| crystal | space group | system | method | remark | cell volume per atom [Å3/atom] | experimental value |
|---|---|---|---|---|---|---|
| Sn$_2$S$_3$Se | P3m1 | ε$_{biax}$ = +0.5% in the (0001) plane | PBE+D3(BJ) | - | 23.5 | - |
| NbMoS$_3$Se | P3m1 | ε$_{biax}$ = +1.2% in the (10$\bar{1}$0) plane | rev-vdW-DF2 | - | 19.5 | - |
| Zn2STe | P-4m2 | - | PBE | - | 24.5 | - |
| tetragonal HfNbO₆Sr₂ | P4/mmm, tetragonal | at 9 gigapascals | r²SCAN | - | 13.0 | - |
| Fe$_3$AlSi | Pm$\bar{3}$m | - | PET-OMat-S (machine-learned potential) | - | 14.4 | - |
| CuS | P42/mmc | - | MACE-MPA-0 (machine-learned potential) | - | 18.0 | CuS (P63/mmc): volume 16.96 Å³/atom (295 K, diffraction) |
| CrMnTe$_2$ | Pmma | orthorhombic Pmma input geometry | r²SCAN | doubtful: it relaxed to a cell whose proportions differ from the given one's by over 8% | 24.4 | - |
| InAlAsSb | P3m1 | ε$_{biax}$ = -0.75% in the (10$\bar{1}$0) plane | PBEsol | - | 28.3 | - |
| AlB$_5$Sb$_6$ | Amm2 | - | PBE+D3(BJ) | - | 23.0 | - |
| Pt2Ni6GeSi7 | Pm | at 10 GPa | PBE | - | 12.5 | - |
| RuRh$_2$CoAl$_4$ | P4mm | ε$_{biax}$ = -2.25% in the (001) plane | PBEsol | - | 12.4 | - |
| FeB-type ZrSi | - | - | PBE | - | 17.8 | volume 17.41 Å³/atom (diffraction) |
| hexagonal close-packed Mg | - | under an applied pressure of 0.5 GPa | MEAM (force field) | - | 22.9 | Mg (P63/mmc) at ambient pressure: volume 23.24 Å³/atom (diffraction) |
| In$_2$TeS | Ima2 | - | r²SCAN | - | 29.9 | - |
| SnO2 | Pccn | - | rigid-ion Morse (force field) | - | 18.0 | SnO2 (P42/mnm): volume 11.91 Å³/atom (diffraction) |
| CsRbH2 | P4/mmm | - | PET-OMAD-S (machine-learned potential) | - | 28.5 | - |
| PdCoSi$_2$ | P2$_1$/m | uniaxial strain ∥ [100]: +1.5% | PBE | - | 13.4 | - |
| IrPtO$_4$ | Cmmm | uniaxial strain ∥ [100]: -2% | PBE | - | 11.0 | - |
| FeCo$_2$Ni | P4/mmm | - | PBEsol | - | 10.6 | - |
| CdZn$_2$Te$_3$ | Cm | ordered Cm structure with 44% unlike-atom pairs | Stillinger-Weber (force field) | - | 30.1 | - |
| NbMoS$_4$ | R3m | uniaxial strain ∥ [1$\bar{1}$00]: -0.8% | PBE+D3(BJ) | - | 17.6 | - |
| Mn$_2$MoO$_6$ | P4$_2$/mnm | - | PBE+U | - | 11.2 | - |
| FeAl | Pm-3m | - | AM05 | - | 11.5 | volume 12.32 Å³/atom (diffraction) |
| chalcopyrite CuAlS$_2$ | - | - | RPBE | - | 19.3 | volume 18.57 Å³/atom (diffraction) |